Computed values

revTPSS gives MoZrS₄ [#187] (remark: doubtful: it includes the strain energy of another functional's geometry) a formation energy from the elements of -1.0 eV/atom.

PBE predicts that MoKS₂ [#2] (+2% uniaxial deformation along [100]) has a ΔE vs. the undeformed cell of 3.001 meV/atom and a σ (uniaxial, tension positive) of 2.377 GPa.

Experiment gives ZrN (cubic, Fm-3m) a density of 7.35 g/cm³ (theoretical density). LDA predicts that ZrN [P63/mmc] has a lattice constant a of 3.133 Å, a unit-cell parameter c of 5.388 Å, a ρ of 7.628 g/cm3 and a mean NN distance of 2.256 Å.

r2SCAN predicts that rutile SnO2 [P42/mnm] (at 5 GPa) has a minimum optical phonon frequency ω_min at the Γ point (imaginary modes negative) of 98.03 1/cm.

PBEsol gives ordered Zr₀.₂₅Ti₀.₇₅O₂ [#8] ((010) in-plane biaxial strain of -3%) a distance from titanium to the furthest atom in its first coordination sphere of 2.112 Å and a strain perpendicular to the (010) plane of 2.455 %.

rev-vdW-DF2 predicts that Sn₂Si₆C₅Ge₃ [#156] (under +3% shear between [11̄00] and [0001]) has a mean NN distance of 2.064 Å, a shortest Si nearest-neighbour distance of 1.900 Å and a distance from silicon to the furthest atom in its first coordination sphere of 2.437 Å.

PET-OMat-S (machine-learned potential) predicts that K3TeF [Pm-3m] (+1.2% biaxial strain in the (001) plane) has a ΔE vs. the undeformed cell of 1.168 meV/atom and an avg. in-plane stress (+ = tension) of 0.501 GPa.

r2SCAN predicts that wurtzite AlAs [#186] ((0001) plane strained biaxially by +3%, remaining dimensions unchanged) has a ΔE vs. the undeformed cell of 22.88 meV/atom and an avg. in-plane stress (+ = tension) of 5.056 GPa.

r2SCAN predicts that Al₂IrLi [#225] (remark: without LO-TO splitting) has a highest optical phonon frequency at Γ of 455 1/cm.

MACE-MPA-0 (machine-learned potential) gives ordered Ba₀.₅Ca₀.₅O [#187] a C44 of 2.47 GPa.

PBEsol gives Sc₃C₂Cl [#164] a minimum optical phonon frequency ω_min at the Γ point (imaginary modes negative) of 109.0 1/cm.

PBEsol gives ordered Sn₀.₅GeSi₁.₅N₄ [#5] a shortest Sn nearest-neighbour distance of 1.981 Å and a distance from tin to the furthest atom in its first coordination sphere of 1.988 Å.

In the lab, Si3N4 (amorphous) shows an electron mass of 0.5 m_e (film, approximate value). GFN1-xTB (tight binding) predicts that beta-Si3N4 [P63/m] (+1.6% uniaxial strain along [0001], other dimensions held) has an electron band mass of 1.33 m0.

PBE0@PBE predicts that ZnSiN₂ [#160] ((0001) in-plane biaxial strain of +0.5%) has a theoretical band-gap energy of 2.7 eV.

PBE+D3(BJ) predicts that ordered NbS₀.₇₅Se₁.₂₅ [#156] ((0001) in-plane biaxial strain of -1.5%) has a cell volume per atom of 19 Å3/atom.

HSE06+D3(BJ) predicts that rhombohedral perovskite AlBiO₃ has a theoretical band-gap energy of 4.2 eV.

Experimentally, unstrained TaTe4 (P4cc) has a volume of 28.89 Å³/atom (diffraction). PET-MAD-S 1.6 (machine-learned potential) predicts that TaTe₄ [#124] ((001) in-plane biaxial strain of -3.6%) has a cell volume per atom of 28 Å3/atom.

vdW-DF-cx predicts that NiPtCo [#44] (+0.75% uniaxial deformation along [100]) has a total magnetic moment per atom of 0.9 μB/atom.

PET-OMat-S (machine-learned potential) predicts that FeMoB₈ [#12] has a cell volume per atom of 8 Å3/atom.

PBEsol gives Ge3Si3C [Cm] (-1% uniaxial strain along [001]) a lattice constant a of 12.35 Å, a b of 3.691 Å, a unit-cell parameter c of 11.06 Å, a ρ of 4.155 g/cm3, a mean NN distance of 2.136 Å and a shortest Si nearest-neighbour distance of 1.917 Å.

MACE-MPA-0 (machine-learned potential) predicts that zinc-blende CdO has a Voigt–Reuss–Hill shear modulus of 17.81 GPa, a Young's modulus (Voigt–Reuss–Hill average) of 50.09 GPa, a relative energy (rocksalt phase = 0) of 21.76 meV/atom, a VRH Poisson's ratio of 0.406, a vL (polycrystal) of 4.254 km s⁻¹ and a transverse wave speed cT in a polycrystalline solid of 1.689 km s⁻¹.

PBEsol predicts that W₂NbCN₂ [#156] has an electronic density of states near the Fermi level (within about 0.2 eV) of 0.321 states/eV per atom.

PBE predicts that NiCuSn2 [P-6m2] has a cell volume per atom of 18 Å3/atom.

PET-OMat-S (machine-learned potential) gives a 2D form of BiI₃ (remark: without LO-TO splitting) a highest optical phonon frequency at Γ of 141 1/cm.

PW91 predicts that In₃Au₂Co [#156] (remark: doubtful) has an electronic density of states near the Fermi level (within about 0.2 eV) of 0.617 states/eV per atom.

When SiO2 (P42/mnm) at ambient pressure is measured, the optical gap is 8.75 eV (single crystal, 290 K, optical absorption threshold). HSE06@PBE gives β-cristobalite SiO₂ [#122] (under 2.5 GPa) a theoretical minimum direct energy gap of 7.890 eV.

CHGNet 0.3.0 (machine-learned potential) predicts that In₄AsN₃ [#215] (-1.5% uniaxial deformation along [001]) has a ΔE vs. the undeformed cell of 0.347 meV/atom and a σ (uniaxial, tension positive) of -0.398 GPa.

PBEsol gives ordered In₀.₂₅Al₀.₇₅N [#156] (remark: without LO-TO splitting) a highest optical phonon frequency at Γ of 807 1/cm.

PBEsol gives NbScSr₂O₆ [#25] (remark: without LO-TO splitting) a highest optical phonon frequency at Γ of 782 1/cm.

PET-OMat-S (machine-learned potential) predicts that LuCsC₂O₆ [#15] (+1% uniaxial deformation along [100]) has a cell volume per atom of 16 Å3/atom.

BLYP predicts that AgAl [P-6m2] has an electronic density of states near the Fermi level (within about 0.2 eV) of 0.297 states/eV per atom, a ⟨vF⟩ of 10.11 10⁵ m/s, a direction-averaged ωp of 7.296 eV, an in-plane Drude plasma frequency of 7.453 eV, a free-carrier plasma energy in the c direction of 6.971 eV and a directionally averaged resistivity–mean free path product of 10.94 10⁻¹⁶ Ω m².

LDA predicts that RuTaO₄ [#31] (remark: doubtful: it includes the strain energy of another functional's geometry) has a formation energy from the elements of -2.5 eV/atom.